Computed values

AM05+U run on CdZnS2 (P-4m2) (remark: doubtful: it includes the strain energy of another functional's geometry) finished: energy relative to the R3m phase = -20.39 meV per atom
DFT (PBE) run on V6Ni16P7 (Fm-3m) finished: maximum spin magnetic moment on a single atom = 1.080 Bohr magnetons
r2SCAN meta-GGA run on KCdSb (P4/nmm), +0.75% uniaxial strain along [110] (remark: without LO-TO splitting) finished: highest Γ-point phonon frequency = 144 cm⁻¹
PBEsol+U run on MgNiO2 (P-3m1) finished: maximum spin magnetic moment on a single atom = 1.738 Bohr magnetons
PW91 run on AlN, isolated sheet finished: E_vac − E_CBM = 2.49 eV
SevenNet-0 (machine-learned potential) run on Ba3Ti2SnO9 (Cmmm) finished: mean atomic volume = 13.6 Å3/atom
r2SCAN meta-GGA run on HfSi5C6 (P3m1) finished: mean atomic volume = 11.2 Å3/atom
DFT (PBE) run on δ-TaN (Fm-3m) finished: mean atomic volume = 10.8 Å3/atom [measured: TaN (P6/mmm): volume 11.28 Å³/atom (diffraction)]
DFT (PBE) run on MnCoPd (I4mm) finished: magnetization M = 1.75 Bohr magnetons per atom
DFT (PBE) run on Ir3ZnN (Pm-3m) finished: density of states N(E) averaged over approximately E_F ± 0.2 eV = 0.786 states/eV per atom
SevenNet-l3i5 (machine-learned potential) run on VNbO4 (Cmmm) finished: mean atomic volume = 11.6 Å3/atom
DFT (PBE) run on Bi2VAsO8 (I-4), -0.8% biaxial strain in the (110) plane finished: c-axis length = 11.72 angstrom, ρ_calc = 7.146 g cm⁻³, nearest-neighbor distance averaged over all atoms = 1.852 angstrom, smallest first-neighbour distance of vanadium = 1.742 angstrom, maximum first-shell V–neighbour separation r_max = 1.746 angstrom, ε_zz (z normal to the (110) plane) = 0.739 %
DFT-LDA run on Fe2CoNi (P4/mmm) finished: density of states N(E) averaged over approximately E_F ± 0.2 eV = 1.131 states/eV per atom, avg. Fermi velocity v_F = 3.016 10⁵ m/s, spin polarization around the Fermi energy = -32.77 %, maximum spin magnetic moment on a single atom = 2.470 Bohr magnetons
r²SCAN+rVV10 run on Cu4Ag2GaSn (Amm2), +2% biaxial strain in the (010) plane finished: density of states N(E) averaged over approximately E_F ± 0.2 eV = 0.262 states/eV per atom
DFT-LDA run on Pb2SnI6 (P3m1), +1.5% biaxial strain in the (0001) plane finished: calculated direct gap E_g,dir = 1.815 eV
PET-MAD-S 1.6 (machine-learned potential) run on gamma-Si3N4, at 20 GPa finished: mean atomic volume = 7.7 Å3/atom [measured: Si3N4 (P63/m) at ambient pressure: volume 10.39 Å³/atom (150 K, diffraction)]
SevenNet-0+D3(BJ) (machine-learned potential) run on K2CaH2Br2 (P4/mmm) finished: mean atomic volume = 27.8 Å3/atom
MACE-MPA-0 (machine-learned potential) run on Cu3Au3Sn2 (P-6m2), +1.6% biaxial strain in the (10-10) plane, other dimensions held finished: E_strain = 5.272 meV per atom, average in-plane stress (σ_xx + σ_yy)/2 (tensile > 0) = 2.856 GPa
PET-OMAD-S (machine-learned potential) run on SnGe2SeTe2 (P3m1), +1.5% biaxial strain in the (0001) plane finished: mean atomic volume = 26.6 Å3/atom
rev-vdW-DF2 run on GeSb2Se4, isolated sheet, +4.8% biaxial strain in its plane finished: nearest-neighbor distance averaged over all atoms = 2.829 angstrom, thickness t measured between outermost atomic centres = 10.02 angstrom, smallest first-neighbour distance of germanium = 2.697 angstrom, maximum first-shell Ge–neighbour separation r_max = 2.697 angstrom
DFT (PBEsol) run on skutterudite LaRu4P12, -2.4% biaxial strain in the (111) plane finished: calculated band gap = 0.00 eV [measured: unstrained LaRu4P12 (filled skutterudite, Im-3): band gap 0 eV (a metal, no gap)]
DFT-LDA run on SnGe3Te4 (Pm), +3% biaxial strain in the (001) plane finished: E_strain = 11.50 meV per atom, average in-plane stress (σ_xx + σ_yy)/2 (tensile > 0) = 2.194 GPa
HSE06@PBE run on MoW3S2Se6, isolated sheet, +1.5% biaxial strain in its plane (remark: doubtful) finished: E_vac − E_CBM = 3.46 eV
DFT (PBE) run on Mn4Zr3Si6 (I4/mmm) finished: maximum spin magnetic moment on a single atom = 1.990 Bohr magnetons
PBEsol+D3(BJ) run on HAlS2 (Pnma) (remark: doubtful: it includes the strain energy of another functional's geometry) finished: heat of formation = -0.83 eV per atom
DFT (PBE) run on Sn4SiGe5 (Imm2), -1.5% uniaxial strain along [010] finished: density of states N(E) averaged over approximately E_F ± 0.2 eV = 0.099 states/eV per atom, E_strain = 1.533 meV per atom, uniaxial normal stress (compression negative) = -1.110 GPa
rSCAN run on Hf2ZrVSi4 (Pmmm), at 12 GPa finished: density of states N(E) averaged over approximately E_F ± 0.2 eV = 0.511 states/eV per atom
DFT-LDA run on WMo3N4 (P-3m1) finished: unit-cell parameter a = 2.816 angstrom, c-axis length = 11.26 angstrom, ρ_calc = 11.34 g cm⁻³, nearest-neighbor distance averaged over all atoms = 2.145 angstrom, smallest first-neighbour distance of nitrogen = 2.141 angstrom, maximum first-shell N–neighbour separation r_max = 2.163 angstrom
DFT (PBEsol) run on WTi3O8 (P2/m), at 7.5 GPa finished: unit-cell parameter a = 4.631 angstrom, unit-cell parameter b = 2.881 angstrom, c-axis length = 9.222 angstrom, ρ_calc = 6.146 g cm⁻³, nearest-neighbor distance averaged over all atoms = 1.924 angstrom, smallest first-neighbour distance of titanium = 1.895 angstrom
DFT-LDA run on farringtonite Mg3P2O8, +1.5% shear strain between [100] and [010] finished: calculated direct gap E_g,dir = 4.929 eV
SCAN run on Hf3TiO8 (Cmmm), on the lattice of Hf3ZrO8 finished: calculated band gap = 1.95 eV
PBE+D3(BJ) run on Ga2SeS, isolated sheet (remark: doubtful) finished: E_vac − E_CBM = 3.64 eV